* CsNb₁₆Si₄Te₁₆ (C2/m, #12): r2SCAN+rVV10 ΔEf -0.8 eV/atom
* Fe3InN (Pm-3m), (111) surface: DFT-r2SCAN specific surface energy 1.3 J m⁻²
* BiSiAsO6 (P312): DFT-r2SCAN theoretical density 6.69 g/cm³, energy relative to competing phases 64 meV atom⁻¹, E_coh 4.88 eV/atom
* Ba2CeCu4O8 (Cmmm): DFT-r2SCAN V/N 14 Å^3/atom
* Ti2Ge (P-62m): DFT-r2SCAN shear modulus G 81 GPa, Young's modulus 204 GPa
* BaSrHfGeO6 (F-43m), (211) surface: DFT-r2SCAN specific surface energy 1.4 J m⁻²
* Sr₂LaN₂Cl (P3̄m1, #164): DD-r2SCANH with spin-orbit coupling excess of the smallest direct bandgap over the fundamental bandgap at the DD-r2SCANH level 0.00 eV
* In₂SeS₂ (R3̄m, #166): r2SCAN+rVV10 net magnetic moment μ 0.0 μ_B/atom
* TaW3Ir4 (Pmm2), slab: large: DFT-r2SCAN r2SCAN adsorption energy difference (H₂O minus NH₃) 0.53 eV
* Ni₄Zn₃Si₂ (P4/mmm, #123): DFT-r2SCAN shear modulus G 66 GPa, Young's modulus 174 GPa
* Li₂FeAlO₄ (Pc, #7), neutral oxygen monovacancy (V_O): r2SCAN+U vacancy-induced change in total magnetic moment 0.00 μB
* β-bismuth ferrite: r2SCAN+U bulk elastic modulus 181 GPa; vs experiment: BiFeO3 (R3c): bulk modulus 100 GPa (powder, synchrotron XRD in a diamond anvil cell at room temperature)
* Ni₅AlSe (P4/mmm, #123): DFT-r2SCAN V/N 12 Å^3/atom
* Zr₂CdN (P6₃/mmc, #194): DFT-PBEsol ΔEf -1.1 eV/atom
* TiPd₄Zn₃ (I4/mmm, #139): DFT-r2SCAN bulk elastic modulus 164 GPa
* Rb2Cu2ZrTe4 (C222): r2SCAN+rVV10 bulk elastic modulus 28 GPa
* Y₂Sc₂O₄(OH)₂Se (Cmmm, #65): G0W0 from r2SCAN (with r2SCAN's spin-orbit coupling added) minimum vertical band gap from one-shot GW with spin-orbit coupling 3.70 eV, smallest vertical gap minus band gap by single-shot GW including spin-orbit effects 0.50 eV
* GeOF₂ (011) surface (Pnma, #62): r2SCAN+rVV10 specific surface energy 0.4 J m⁻²
* BaSrCa5Bi2SiO6 (Amm2): DFT-r2SCAN ΔEf -2.6 eV/atom
* LiMg₅Nb₅O₁₇(SO₄) (P1, #1), spin-restricted: r2SCANh theoretical smallest direct band-gap energy Eg,dir 5.37 eV, theoretical density 3.68 g/cm³
* Li2MgSiTe4 (I-42m), (101) surface: r2SCAN+rVV10 specific surface energy 0.4 J m⁻²
* Ta₃S (001) surface (P4/nmm, #129): r2SCAN+rVV10 work function 4.0 eV
* CaCu₂O₄ (I4₁/a, #88): r2SCAN+U bulk elastic modulus 131 GPa
* CuBe7Zn4 (P-3m1): DFT-r2SCAN shear modulus G 95 GPa, Young's modulus 226 GPa